Within DFT (PBEsol), GeO2 (R32, no. 155) is found to have a theoretical smallest direct gap of 3.036 eV. Experimentally, GeO2 (rutile, P42/mnm) has a band gap of 4.68 eV (10 K, optical absorption). YAlO3 (Imma) (+2% biaxial strain in the (001) plane, other dimensions held) was studied in HSE06@PBE, where its theoretical smallest direct gap equals 6.313 eV. Pb3Zr2TiO9 (Pm, no. 6) was studied in DFT (PBE), where its theoretical smallest direct gap equals 2.797 eV. Within DFT (PBE), hexagonal WSi2 (remark: doubtful: the gap is so narrow that the bands may be crossed or inverted) is found to have a theoretical smallest direct gap of 0.642 eV. Within HSE06@PBE, TaNbO5 (Pmn21, no. 31) (+1.5% biaxial strain parallel to (001)) is found to have a theoretical smallest direct gap of 4.823 eV. CdI2-type MgI2 was studied in GW (G0W0@PBE), where its theoretical smallest direct gap equals 5.429 eV. cubic SrTiO3 (-1.5% biaxial strain parallel to (001)) was studied in hybrid DFT (HSE06), where its theoretical smallest direct gap equals 3.579 eV. Measurements on unstrained SrTiO3 (perovskite, Pm-3m) find a smallest direct gap of 3.75 eV (ellipsometry). Si was studied in GW (G0W0@PBE), where its theoretical smallest direct gap equals 3.166 eV. Experimentally, it has a smallest direct gap of 3.4 eV (298 K, at Γ). Pb2SSe (R-3m, no. 166) was studied in B3LYP, where its theoretical smallest direct gap equals 1.473 eV. Experiment gives PbS0.5Se0.5 (alloy, Fm-3m) a band gap of 0.33 eV (300 K). Zn8S2Se3Te3 (Pm, no. 6) was studied in DFT (PBE), where its theoretical smallest direct gap equals 0.486 eV. Within DFT (PBE), InGaCdO4 (R3m, no. 160) (sheared by +6.75% between the [1-100] and [11-20] axes) is found to have a theoretical smallest direct gap of 0.547 eV. Hf2TiSiO8 (Cmm2, no. 35) was studied in PBE0, where its theoretical smallest direct gap equals 4.500 eV. Within MS2, S (P3121, no. 152) is found to have a theoretical smallest direct gap of 3.331 eV. Within HSE06@PBE, Ba2YNbO6 (Fm-3m, no. 225) (sheared by +3.6% between the [110] and [001] axes) is found to have a theoretical smallest direct gap of 4.774 eV. Experimentally, unstrained Ba2YNbO6 (Fm-3m) has a band gap of 3.8 eV (powder, diffuse reflectance). A two-dimensional structure of AgBr (using the AgI cell parameters) was studied in hybrid DFT (HSE06), where its theoretical smallest direct gap equals 3.095 eV. NaAgClBr (R3m, no. 160) was studied in HSE06@PBE, where its theoretical smallest direct gap equals 3.636 eV. Within WC, Na3As-type Na3Sb (ε_biax = +1.6% in the (0001) plane, all other strains zero) is found to have a theoretical smallest direct gap of 0.388 eV. In the lab, unstrained Na3Sb (α, P63/mmc) shows a band gap of 1.1 eV. Within PBE0@PBE, GaAlN2 (I41/amd, no. 141) is found to have a theoretical smallest direct gap of 4.179 eV. HfZr2TiO8 (C222, no. 21) (sheared by +1.5% between the [010] and [100] axes) was studied in hybrid DFT (HSE06), where its theoretical smallest direct gap equals 4.628 eV. Within rev-vdW-DF2, schuetteite (Hg3SO6) (P3121, no. 152) (+1.2% biaxial strain parallel to (0001)) is found to have a theoretical smallest direct gap of 0.603 eV. Within DFT (LDA), InAl2As3 (C222, no. 21) (+1.6% [010] uniaxial strain) is found to have a theoretical smallest direct gap of 0.891 eV. Ga4Al4As7Sb (Pm, no. 6) (-2% [001] uniaxial strain) was studied in HSE06@PBE, where its theoretical smallest direct gap equals 1.222 eV. GaBP2 (P3m1) was studied in HSE06@PBE, where its theoretical smallest direct gap equals 1.843 eV. TiS3 (P21/m, no. 11) (ε_biax = +1.5% in the (001) plane, all other strains zero) was studied in PBE+D3(BJ), where its theoretical smallest direct gap equals 0.341 eV. In the lab, TiS3 (P21/m) shows an optical gap of 1.07 eV (at an unstated temperature, from the photocurrent's spectrum, on interconnected ribbons).